Compound, Symmetry, Case, Functional, Remark, Result, observed
ordered RbMg0.5Cd0.5F3(110), Fm-3m, d_slab = 11.9 Å, HSE12s, doubtful: it includes the strain energy of another functional's geometry, specific surface energy 0.81 J m-2, -
SrTiSb2(11-20), R-3m, d_slab = 8.2 Å, PET-OMAD-S (machine-learned potential), -, specific surface energy 0.67 J m-2, -
Zr2Ti3Al, P-62c, "neutral Ti_Zr, 36-atom supercell, referenced to the pure elements", r²SCAN, -, defect formation energy 0.12 eV, -
Ga5PAs4, Imm2, "(100) surface, 7.9 Å film", PBEsol+D3(BJ), -, ionisation energy 5.01 eV, -
Ti2WMoSe8, Imm2, "Sb substituting for Se (site 3 of 4), 1 in 16", r2SCAN+D3(BJ), -, density of states N(E) averaged over approximately EF ± 0.4 eV 0.322 states/eV per atom, -
Pb2CdTe3, Immm, "neutral Te_Pb, 30-atom supercell, referenced to the pure elements", GGA-PBEsol, -, defect formation energy 1.46 eV, -
Bi2Sb2Te3, R-3m, "(11-20) surface, 10.9 Å film", MS-B86bl, -, calculated E_gap 0.00 eV, -
Zr2Fe2In, P4/mbm, -, GGA-PBEsol, -, density of states N(E) averaged over approximately EF ± 0.4 eV 0.942 states/eV per atom; spin polarization P close to the Fermi level -19.12 %; largest single-site spin moment (m_max) 1.552 μ_B, -
KCaBiI6, P312, -, r²SCAN, doubtful, hole effective mass (harmonic mean over directions) 2.253 mₑ, -
YAgS2, P-421m, "(001) surface, 4.1 Å film", HSE06, -, specific surface energy 0.35 J m-2, -
CsY2Br7, Cmmm, -, r²SCAN, -, a 8.969 Å; cell length b 14.51 Å; length of lattice vector c 5.594 Å; mass per unit volume 3.970 g/cm³; mean NN distance 2.952 Å; mean separation ⟨d⟩ between yttrium and its 7 closest neighbors 2.871 Å, -
zinc-blende BeSe, -, "Si_Be, 1 in every 27 substituted", r²SCAN, -, calculated width of the largest electronic gap close to EF 1.632 eV; calculated HOMO-LUMO gap 0.585 eV, undoped BeSe (F-43m): band gap = 4.0 eV
Pd4Ag5, I4/mmm, -, EAM (force field), -, elastic tensor component C44 57.24 GPa; Hill-averaged Poisson ratio 0.373; longitudinal wave velocity of the polycrystalline aggregate 4.093 km/s; polycrystalline transverse sound velocity 1.839 km/s; elastic Debye temperature θD 246.0 K, -
HgZn2Te3, Pm, "neutral v_Zn (site 4 of 4), supercell size: 24 atoms", HSE06, -, calculated width of the largest electronic gap close to EF 1.181 eV; calculated HOMO-LUMO gap 0.000 eV, -
NbCrNi14, P4/mmm, "neutral Nb-on-Ni antisite (site 5 of 5), 32-atom cell, from the pure elements", BEEF-vdW, doubtful: it includes the strain energy of another functional's geometry, defect formation energy 0.31 eV, -
ordered Ga0.8Al0.2P0.4As0.6, Imm2, "Te_As (site 2 of 3), 1 in every 15 substituted", HSE06, doubtful: it includes the strain energy of another functional's geometry, ΔE_sub 1.57 eV, -
TiZrTaSe6, -, "Co substituting for Ti in a sheet, 1 in 4", MACE-MPA-0 (machine-learned potential), -, ΔE_sub 3.27 eV, -
PdSnSe4, P2/m, "sheet, 3 layers", r2SCAN+rVV10, -, EA 5.30 eV, -
Ti2Mo5(0001), R-3m, d_slab = 12.7 Å, rMS-RPBEl, doubtful: it includes the strain energy of another functional's geometry, specific surface energy 3.33 J m-2, -
In2Ga3P2Sb3, Cm, "neutral P vacancy (next to 3 Ga and 1 In), 30-atom cell, from the pure elements", GGA-PBEsol, doubtful, defect formation energy 1.93 eV, -
RbAuO, I4/mmm, -, B3LYP, -, compression modulus 26 GPa, -
AgCuF3, Pnma, "(100) surface, 8.3 Å film", HSE06, doubtful, ionisation energy 7.49 eV, -
SrSnS2, P21/m, "(010) surface, 10.4 Å film", GGA-PBEsol, -, mean NN distance 2.718 Å; film thickness (nucleus to nucleus) 8.164 Å; minimum interatomic distance 2.453 Å, -
CsAgPSe3, P2_1/c, -, AK13, -, calculated width of the largest electronic gap close to EF 2.275 eV; calculated HOMO-LUMO gap 2.275 eV, "band gap = 2.55 eV (powder, 295 K, diffuse reflectance)"
Mg2Sc3Ag, P4/mmm, -, LDA, -, density of states N(E) averaged over approximately EF ± 0.4 eV 1.133 states/eV per atom, -
ThSnI6, P-31c, "Y_Th, 1 in every 4 substituted", r²SCAN, -, a 7.619 Å; length of lattice vector c 14.06 Å; avg. dopant–NN distance (6 neighbors) 3.040 Å; atomic volume change ΔΩ/Ω0 -2.464 %, -
SnSi5C6, Cm, -, r²SCAN, -, a 11.72 Å; cell length b 3.150 Å; length of lattice vector c 7.559 Å, -
ordered Pt3Ge1.5Si0.5, C2/m, "neutral Ge_Pt (next to 3 Ge, 5 Pt and 2 Si), 30-atom supercell, referenced to the pure elements", r²SCAN, doubtful, defect formation energy 1.91 eV, -
CrMnAl(100), I4mm, d_slab = 7.1 Å, GGA-PBEsol, doubtful, mean NN distance 2.414 Å; film thickness (nucleus to nucleus) 5.803 Å; minimum interatomic distance 2.350 Å, -
PtNi3GeSi3, R3, "neutral v_Ge, 32-atom supercell, referenced to the pure elements", MACE-MPA-0 (machine-learned potential), -, defect formation energy -0.39 eV, -
ZnSnO3, Pnc2, -, DD-r2SCANH, -, calculated width of the largest electronic gap close to EF 3.567 eV; calculated HOMO-LUMO gap 3.567 eV, ZnSnO3 (phase not stated): band gap = 3.5 eV (1e+20 carriers per cm³)
ordered Mg0.25Cd0.75Se0.25Te0.75, Pm, -, GGA-PBEsol, doubtful, direction-averaged optical dielectric constant 8.091; orientationally averaged refractive index in the long-wavelength limit 2.845, -